First-principles data

Calculations on Fe2CoB2 (Cmmm) with DFT (r2SCAN) yield a shear modulus of 146 GPa and a Young's modulus E of 352 GPa.
With DFT (r2SCAN), we obtain for Er2Sn2O7 (Fd-3m) a bulk modulus B of 190 GPa. Experimentally, Er2Sn2O7 (Fd-3m) has a bulk modulus of 193 GPa (polycrystal, ultrasonic resonance).
With hybrid DFT (HSE06), we obtain for SrCu2O2 (I41/amd) a maximum phonon frequency ω_max at Γ (HSE06, no NAC) of 604 cm^-1, a dS/dΩ of the strongest Raman line with ω > 50 cm⁻¹ (HSE06) of 40.8 10⁻⁹ per cm and steradian, a sum of HSE06 scattering efficiencies of all Raman peaks above 50 cm⁻¹ excluding longitudinal optical phonons of 62.0 10⁻⁹ per cm and steradian, an area of the most intense Raman band as a percentage of the total spectral area (HSE06) of 66 % and a wavenumber of the most intense Raman band calculated with HSE06 of 524 cm^-1.
Calculations on Ge3P4 (P-43m) with hybrid DFT (HSE06) yield a calculated smallest direct band-gap energy Eg,dir of 0.81 eV and a calculated fundamental gap including spin–orbit effects of 0.77 eV.
Calculations on Sc2Zr5O13 (R3) with hybrid DFT (HSE06) yield a calculated Eg of 5.45 eV.
Calculations on K2SnS3 (P-1) with DFT (r2SCAN) yield a max. principal κL (300 K, BTE, r2SCAN) of 0.84 W/mK.
With DFT (r2SCAN), we obtain for ZrSnTe (P4/nmm) a bulk modulus B of 88 GPa.
Calculations on Ag4TeS5 (P-1) with r2SCAN+rVV10 yield a bulk modulus B of 33 GPa.
With r2SCAN+rVV10, we obtain for Tl2CeSe3 (P21/m) an E_form of -1.17 eV atom⁻¹.
With DFT (r2SCAN), we obtain for Ti2Zn3Al3 (Pmmm) a density ρ of 5.19 g/cm³, a signed distance to the hull of all other phases (positive above) of -6 meV/atom, a crystal binding energy relative to isolated atoms of 3.47 eV atom⁻¹ and a total density of states (TDOS) at EF of 0.35 per eV per atom.
Calculations on wurtzite-stannite Cu2CdSiSe4 with DFT (r2SCAN) yield a net magnetic moment μ of 0.00 μB/atom.
Calculations on Ti3Sn7O20 (Cmmm) with G0W0 from r2SCAN, with spin-orbit coupling where it matters, averaged at 300 K, over all directions yield a ⟨me*⟩ (G₀W₀) of 1.904 m_e.
Calculations on Zn3BeS4 (I-42m) (wavelength: 355, thickness: 2000, diameter: 50, bias: 3, gap: HSE06, bands: semilocal) with a photodiode's simulation (drift-diffusion, with HSE06's gap and AMSET on r2SCAN's bands) (remark: for evenly absorbed light, since the calculation absorbs none) yield a photodiode 3 dB bandwidth of 3.59 GHz and a saturation current density J_sat of 522.6 A/cm².
Calculations on Zr8O3N2 (C2/m) with r2SCAN, with independent particles yield a film k at 248 nm of 1.80 and a refractive index n of the film at 248 nm of 1.96.
With DFT (r2SCAN), we obtain for ZrTi2(11-22) surface (P6/mmm) a specific surface energy of 1.90 J m-2.
Calculations on Hf4TiC5 (I4/m) with the Boltzmann equation for a metal (r2SCAN, scaled by Ziman's formula, with PBEsol's spin-orbit correction) yield a ρph(77 K) from Ziman's formula (r2SCAN, with any SOC correction) of 1.17 μΩ·cm.
Calculations on Sn3SiO8 (Immm) with DFT (r2SCAN) yield a cell volume per atom of 11.0 Å³/atom.
Calculations on MgNi3Si2 (P6/mmm) with DFT (r2SCAN) yield a bulk modulus B of 159 GPa.
Calculations on La3Mg7Ir4 (C2/m) with DFT (r2SCAN) yield a net magnetic moment μ of 0.00 μB/atom.
With r2SCAN+U, we obtain for Zn2Fe3CrO8(11-23) surface (R-3m) a specific surface energy of 1.60 J m-2.
With PBEsol, with HSE06's band energies, we obtain for Cs3ErTe3 (C2/m) an acoustic-phonon contribution to the hole resistivity, to the nearest 5% of 0.00 %, a hole momentum relaxation time of 3 fs, a hole mobility along the highest-mobility axis (full matrix elements) of 2 cm2/V·s, an abs(S) at nh = 10¹⁸ cm⁻³ (same model) of 570 uV/K, a HSE06 valence-band density-of-states mass of 2.49 m_e and a weighted hole mobility μ(m*_DOS/me)^(3/2) of 7 cm2/V·s.
Calculations on Rb2Al2Sb2O7 (P-3m1) with r2SCAN+rVV10 yield a cell volume per atom of 17.7 Å³/atom.
Calculations on BeGa2O4(100) surface (Pnma) with r2SCAN+U yield a specific surface energy of 1.64 J m-2.
With DFT (r2SCAN), we obtain for tetragonal Ta5Si3 a bulk modulus B of 230 GPa.
With AMSET without the carriers' screening of phonons (r2SCAN's bands fitted to HSE06's, with spin-orbit coupling), we obtain for Ga2GeS (I-42d) a Seebeck coefficient calculated with AMSET at 600 K and an electron concentration of 10¹⁹ cm⁻³ of -147 uV/K, a Fröhlich scattering rate for electrons in the pristine material at 600 K of 23.3 per ps and a fraction of electron scattering due to polar phonons in the pure crystal at 600 K of 90 %.
Calculations on SrAl2O4(100) surface (P21/c) with DFT (r2SCAN) yield an ionization potential (IP) of 4.65 eV.
With DFT (r2SCAN), we obtain for YCo3Ni2 (P6/mmm) a cell volume per atom of 13.6 Å³/atom.
Calculations on Sc3InSe6 (R3) with TASK yield a calculated energy difference ΔEg between the smallest direct and fundamental band gaps in TASK of 0.47 eV.
Calculations on defect chalcopyrite ZnIn2Te4(110) surface with DFT (r2SCAN) (remark: may be polar) yield a specific surface energy of 0.42 J m-2.
With DFT (r2SCAN), we obtain for Co7Pt6 (R-3m) an E_form of -0.10 eV atom⁻¹.
With r2SCAN-L, we obtain for cubic Laves phase TaBe2 a cell volume per atom of 11.5 Å³/atom.
Calculations on Ho3Cu4Ge4 (Immm) with DFT (r2SCAN) yield a cell volume per atom of 17.2 Å³/atom. In the lab, it shows a volume of 17.33 Å³/atom (diffraction).